ZnAc2O4 (I4/mmm, no. 139)
functional: MACE-MPA-0 (machine-learned potential)
atomic volume: 15.1 Å³/atom

Mg7In (Fm-3m, no. 225)
functional: LDA
atomic volume: 21.6 Å³/atom

spinel CaIn2S4
functional: r2SCAN
atomic volume: 24.8 Å³/atom
experiment: volume = 22.33 Å³/atom (diffraction)

ScN (P-6m2, no. 187)
functional: PBEsol
atomic volume: 11.4 Å³/atom
experiment: ScN (Fm-3m): volume = 10.94 Å³/atom (diffraction)

NbWIrCu (Pmm2, no. 25)
functional: r2SCAN
atomic volume: 14.8 Å³/atom

NbCu2 (Immm, no. 71)
functional: r2SCAN
atomic volume: 13.7 Å³/atom

In2Al4P3Sb3 (P3m1, no. 156), (11-20)-plane biaxial strain: -1%
functional: PBEsol
atomic volume: 25.9 Å³/atom

FrLiHgTe2 (I-4m2, no. 119)
functional: r2SCAN
atomic volume: 35.2 Å³/atom